Calculated properties

We ran HSE06@PBE on the (10-10) surface of 2H-SiC (P63mc) (8.0 Å film, hydrogen-capped) and found that its ionization potential is 5.57 eV.
We ran DFT (PBE) on InGaS3(010) (Cm, no. 8) (7.7 Å film) and found that its ionization potential is 6.33 eV.
When a free-standing 2D crystal of Sn2SSe2Te (Pm, no. 6) (2 layers) is calculated with r2SCAN+D3(BJ) (remark: doubtful), the ionization potential is 5.73 eV.
We ran DFT-LDA on the (100) surface of Na2CdSnTe4 (I-42m) (4.1 Å film) and found that its ionization potential is 5.51 eV.
We ran PBE0@PBE on the (101) surface of Ca4SiGe (P4/mmm) (8.2 Å film) and found that its ionization potential is 3.44 eV.
When GaBAsSb(11-20) (R3m, no. 160) (7.7 Å film) is calculated with WC, the ionization potential is 4.88 eV.
We ran HSE06@PBE on a free-standing 2D crystal of InGaSe2 (P-3m1, no. 164) (3 layers) (remark: doubtful) and found that its ionization potential is 5.88 eV.
We ran HSE06@PBE on a free-standing 2D crystal of orthorhombic germanium(II) sulfide (Pnma, no. 62) (3 layers) and found that its ionization potential is 5.22 eV. Experiment gives GeS (orthorhombic (GeS-type, Pnma)) an ionisation energy of 5.7 eV (photoemission).
We ran rSCAN on the (001) surface of orthorhombic CaCl2 (Pnnm) (6.2 Å film) and found that its ionization potential is 6.88 eV.
When a free-standing 2D crystal of LiBiBr4 (C2/m, no. 12) (2 layers) is calculated with PBEsol+D3(BJ), the ionization potential is 6.95 eV.
We ran r2SCAN+rVV10 on zirconium titanate(100) (Pmma, no. 51) (5.8 Å film) and found that its ionization potential is 6.70 eV.
When the (111) face of vacancy-ordered double perovskite rubidium hexachloropalladate(IV) (5.7 Å film) is calculated with DFT (PBEsol), the ionization potential is 6.71 eV.
We ran PBE+D3(BJ) on a sheet of Ga2SeS (P3m1) (3 layers) (remark: doubtful) and found that its ionization potential is 5.14 eV.
When a free-standing 2D crystal of Bi2InSbTe6 (Cm, no. 8) (2 layers) is calculated with DFT-LDA (remark: doubtful), the ionization potential is 5.14 eV.
When Al5InN6(010) (C2/m, no. 12) (8.9 Å film) is calculated with DFT-LDA, the ionization potential is 4.72 eV.
When a (11-20) film of KYF4 (about 8 Å thick (on the ordered crystal's own axes), with Rb for the outermost K) is calculated with r2SCAN meta-GGA, the ionization potential is 7.91 eV.
When Sc4InN5(010) (Immm, no. 71) (6.8 Å film) is calculated with DFT (PBEsol), the ionization potential is 3.86 eV.
When the (11-20) surface of Pb2SSe (R-3m) (8.5 Å film) is calculated with revPBE, the ionization potential is 4.49 eV.
When Sc4AlN5(010) (Immm, no. 71) (8.9 Å film) is calculated with r2SCAN meta-GGA, the ionization potential is 3.80 eV.
We ran revTPSS on Li4SSe(11-20) (R-3m, no. 166) (4.2 Å film) and found that its ionization potential is 5.23 eV.
We ran revPBE+D3 on the (11-20) surface of InGaZnO4 (R3m) (6.6 Å film) and found that its ionization potential is 6.16 eV.
We ran revPBE on Cs2AgCuO2(010) (C2/m, no. 12) (8.9 Å film) and found that its ionization potential is 2.09 eV.
We ran DFT (PBEsol) on In2BAs3(11-20) (P3m1, no. 156) (4.0 Å film) and found that its ionization potential is 5.29 eV.
When a sheet of Al2Ga4Se5S is calculated with PW91 (remark: doubtful), the ionization potential is 6.02 eV.
We ran DFT (PBEsol) on chalcopyrite MgSnAs2(110) (10.8 Å film) and found that its ionization potential is 5.18 eV.
We ran PBE+D3(BJ) on a free-standing 2D crystal of Ga3Te2Se (Cm, no. 8) (2 layers) (remark: doubtful) and found that its ionization potential is 5.11 eV.
We ran HSE06 hybrid DFT on CuTaS3(001) (Pnma, no. 62) (5.8 Å film) and found that its ionization potential is 6.09 eV.
We ran DFT (PBE) on the (010) surface of Cd2SnO4 (Pbam) (15.2 Å film) and found that its ionization potential is 5.87 eV.
We ran DFT (PBEsol) on rutile-type zirconium oxide(100) (12.3 Å film) and found that its ionization potential is 7.54 eV.
We ran DFT-LDA on a free-standing 2D crystal of Ge2SSe (Pmc21, no. 26) (2 layers) (remark: doubtful) and found that its ionization potential is 4.54 eV. In the lab, Ge2SSe (alloy, Pnma) shows an ionisation energy of 5.6 eV (XPS).
We ran HSE06@PBE on a free-standing 2D crystal of BiSbS3 (C2/m, no. 12) (2 layers) and found that its ionization potential is 6.17 eV.
We ran DFT (PBE) on a sheet of ScGaS3 (remark: doubtful) and found that its ionization potential is 7.03 eV.